When MnY2BaO5 [Immm, orthorhombic] is calculated with DFT-r2SCAN, the electronic density of states near the Fermi level (within about 0.2 eV) is 0.162 states/eV per atom, the spin polarization P close to the Fermi level is 30.57 % and the maximum site-projected spin moment is 4.269 Bohr magnetons.
We ran DFT-PBEsol on Fe2LaBaO6 [Fm-3m, cubic] (under uniaxial strain of -3% in the [111] direction, other dimensions fixed) and found that its electronic density of states near the Fermi level (within about 0.2 eV) is 0.335 states/eV per atom, its spin polarization P close to the Fermi level is -48.92 %, its maximum site-projected spin moment is 2.653 Bohr magnetons, its elastic strain energy is 11.47 meV per atom and its axial stress under uniaxial loading (tensile positive) is -10.56 GPa.
When NbSeTe [P-6m2, hexagonal] is calculated with DFT-PBE, the electronic density of states near the Fermi level (within about 0.2 eV) is 1.050 states/eV per atom.
We ran rSCAN on Ga4Sb3As [P3m1] and found that its electronic density of states near the Fermi level (within about 0.2 eV) is 0.026 states/eV per atom.
When a sheet of TaTe2 is calculated with revPBE, the electronic density of states near the Fermi level (within about 0.2 eV) is 0.737 states/eV per atom and the in-plane ⟨Y2D⟩ is 51.91 N/m.
When φ-In2Ag is calculated with DFT-PBE, the electronic density of states near the Fermi level (within about 0.2 eV) is 0.424 states/eV per atom.
When AgCu [Pm-3m, cubic] is calculated with AM05, the electronic density of states near the Fermi level (within about 0.2 eV) is 0.285 states/eV per atom, the mean Fermi velocity ⟨vF⟩ is 12.63 10⁵ m/s, the c11 is 133.4 GPa, the c12 is 133.8 GPa and the c44 is 82.94 GPa.
When TaHfZr2Ge4 [Pmmm, orthorhombic] is calculated with RPBE, the electronic density of states near the Fermi level (within about 0.2 eV) is 0.457 states/eV per atom.
When CoTiLa2O6 (P21/c) at ambient pressure is measured, the ordered moment is 2.88 μB (for Co, 1.5 K, neutron powder diffraction). We ran TPSS on CoTiLa2O6 [Fm-3m, cubic] (at p = 4 GPa) and found that its electronic density of states near the Fermi level (within about 0.2 eV) is 0.231 states/eV per atom, its spin polarization P close to the Fermi level is 99.99 % and its maximum site-projected spin moment is 0.934 Bohr magnetons.
We ran r2SCAN+rVV10 on Al6Ru3Ti [Amm2, orthorhombic] (under biaxial strain of +1% in the (010) plane) and found that its electronic density of states near the Fermi level (within about 0.2 eV) is 0.349 states/eV per atom.
We ran DFT-PBEsol on Cu2Co [C2/m, monoclinic] and found that its electronic density of states near the Fermi level (within about 0.2 eV) is 0.982 states/eV per atom, its spin polarization P close to the Fermi level is -67.08 % and its maximum site-projected spin moment is 1.645 Bohr magnetons.
We ran DFT-PBE on InBP2 [P3m1, trigonal] (constrained to the GaBP2 lattice) and found that its electronic density of states near the Fermi level (within about 0.2 eV) is 0.164 states/eV per atom and its mean Fermi velocity ⟨vF⟩ is 3.419 10⁵ m/s.
We ran DFT-PBEsol on CoPt2Cu [P-6m2] and found that its electronic density of states near the Fermi level (within about 0.2 eV) is 0.959 states/eV per atom, its mean Fermi velocity ⟨vF⟩ is 3.751 10⁵ m/s, its spin polarization P close to the Fermi level is -60.28 % and its maximum site-projected spin moment is 1.977 Bohr magnetons.
When NbTa4C5 [R-3m, rhombohedral] is calculated with DFT-PBE, the electronic density of states near the Fermi level (within about 0.2 eV) is 0.354 states/eV per atom.
We ran DFT-PBE on TaTi [P4/mmm, tetragonal] and found that its electronic density of states near the Fermi level (within about 0.2 eV) is 1.592 states/eV per atom.
We ran r2SCAN+rVV10 on ReMoS2Se2 [P-6m2, hexagonal] and found that its electronic density of states near the Fermi level (within about 0.2 eV) is 0.381 states/eV per atom.